VPdAl2 (P4/mmm) / vdW-DF2 (remark: without LO-TO splitting) / highest Γ-point phonon frequency 323 cm^-1
VSn2S3Se3 (R3), +2.4% isotropic strain within the (0001) plane / rVV10 (remark: without LO-TO splitting) / highest Γ-point phonon frequency 340 cm^-1
Ge3Te (P4/mmm) / MACE-MPA-0 (machine-learned potential) (remark: without LO-TO splitting) / highest Γ-point phonon frequency 120 cm^-1
SrPb3Te4 (Cmmm) / PBEsol (remark: without LO-TO splitting) / highest Γ-point phonon frequency 125 cm^-1
YRhCoP2 (I-4m2), same cell size and shape as CaRhCoP2 / HSE06 (remark: without LO-TO splitting) / highest Γ-point phonon frequency 412 cm^-1
Ti3Ge4Si2 (C222) / PBEsol (remark: without LO-TO splitting) / highest Γ-point phonon frequency 357 cm^-1
Ba4H4At3Cl (I4mm) / r²SCAN (remark: without LO-TO splitting) / highest Γ-point phonon frequency 918 cm^-1
Ag2CdGeSeSTe2 (Cm) / PBEsol (remark: without LO-TO splitting) / highest Γ-point phonon frequency 315 cm^-1
Ag4CuAl5 (P-6m2) / EAM (force field) (remark: doubtful: it relaxed to a cell whose proportions differ from the given one's by over 8%; without LO-TO splitting) / highest Γ-point phonon frequency 275 cm^-1
ZnO (P3m1), -2.4% isotropic strain within the (0001) plane / Tersoff (force field) (remark: without LO-TO splitting) / highest Γ-point phonon frequency 674 cm^-1; vs expt.: ZnO (P63mc): highest zone-centre phonon 552 cm⁻¹ (the silent B1 mode, at 10 K, by inelastic neutron scattering, on a single crystal)
B2 IrAl, +1.5% isotropic strain within the (110) plane / HSE06 (remark: without LO-TO splitting) / highest Γ-point phonon frequency 299 cm^-1
Gd3ScO (Pm-3m), at 1.5 GPa / SevenNet-0 (machine-learned potential) (remark: not the ground state; without LO-TO splitting) / highest Γ-point phonon frequency 166 cm^-1